1. B3Al2N3P2 [R3m]: HSE06 calculated energy band gap 0.00 eV
2. Cd<sub>2</sub>Si [Fm-3m]: HISS calculated energy band gap 0.00 eV
3. SbO<sub>2</sub>At [Cmcm], (001) biaxial strain, ε<sub>∥</sub> = +2%, ε<sub>⊥</sub> = 0: HSE06+D3(BJ) calculated energy band gap 0.00 eV
4. FrGaO<sub>2</sub> [I-42d]: r²SCAN calculated energy band gap 3.55 eV
5. NbV<sub>3</sub>Ni<sub>2</sub> [Fmm2]: HSE06 calculated energy band gap 0.00 eV
6. RuGe [R-3m], on the lattice of PtGe: HSE06 calculated energy band gap 0.00 eV; vs observed: unstrained RuGe (B20 cubic, P213): band gap 0.15 eV (ceramic, electrical resistivity)
7. Lu2MnCo2 [Immm], on the lattice of Y2MnCo2: HISS (remark: doubtful: it relaxed to a cell whose proportions differ from the given one's by over 8%) calculated energy band gap 0.00 eV
8. CsYHgF<sub>6</sub> [P312], +2% uniaxial deformation along [0001]: TM calculated energy band gap 3.54 eV
9. Hf4TiS6Se4 [P3m1], -1% uniaxial strain along [1-100]: HSE06+D3(BJ) calculated energy band gap 0.76 eV
10. HfMo<sub>2</sub>Si<sub>2</sub>C<sub>5</sub> [P3m1], cell parameters taken from TiMo<sub>2</sub>Si<sub>2</sub>C<sub>5</sub>: PBEsol calculated energy band gap 0.00 eV
11. wurtz-kesterite Cu<sub>2</sub>ZnSiS<sub>4</sub>, -1% uniaxial deformation along [100]: DD-RSH-CAM calculated energy band gap 3.73 eV; vs observed: unstrained Cu2ZnSiS4 (orthorhombic, wurtzite-derived, Pmn21): band gap 3.04 eV
12. PbS<sub>2</sub> [Fd-3m]: mTASK calculated energy band gap 1.01 eV
13. LaIrCo<sub>2</sub> [R-3m], cell parameters taken from LaFeCo<sub>2</sub>: PBEsol+DMFT calculated energy band gap 0.00 eV
14. anatase HfO<sub>2</sub>, +2% uniaxial deformation along [001]: HSE06 calculated energy band gap 6.21 eV; vs observed: unstrained HfO2 (monoclinic, P21/c): band gap 5.7 eV
15. InGa<sub>2</sub>As<sub>3</sub> [C2/m], cell parameters taken from InGa<sub>2</sub>P<sub>3</sub>: PBEsol calculated energy band gap 0.00 eV
16. SrRuZnH<sub>6</sub> [R3m]: HSE06 calculated energy band gap 3.55 eV
17. β-Sn, -0.5% uniaxial deformation along [001]: HSE06 calculated energy band gap 0.00 eV; vs observed: unstrained Sn (I41/amd): band gap 0 eV (a metal, no gap)
18. Na4Be4AsP3 [I4mm], at 3 GPa: evGW@r²SCAN calculated energy band gap 2.65 eV
19. Sc6CoNi3Zn2 [I4mm], +1.6% biaxial strain in the (001) plane, other dimensions held: TM calculated energy band gap 0.00 eV
20. In3GaSe4 [Cmcm]: HISS calculated energy band gap 1.01 eV
21. ordered Sn<sub>0.5</sub>Ge<sub>0.5</sub> [P-6m2], -3% uniaxial deformation along [0001]: HSE06 calculated energy band gap 0.00 eV
22. Mg<sub>2</sub>SiO<sub>4</sub> [P-3m1], +2.4% strain along [1-100], no Poisson relaxation: MVS calculated energy band gap 5.85 eV; vs observed: unstrained Mg2SiO4 (forsterite, Pnma): band gap 7.8 eV
23. CaLa2Au [R-3m]: BLYP calculated energy band gap 0.00 eV
24. MgRuGe<sub>2</sub>O<sub>6</sub> [C2/m], cell parameters taken from MgRuPb<sub>2</sub>O<sub>6</sub>: HSE03 calculated energy band gap 0.00 eV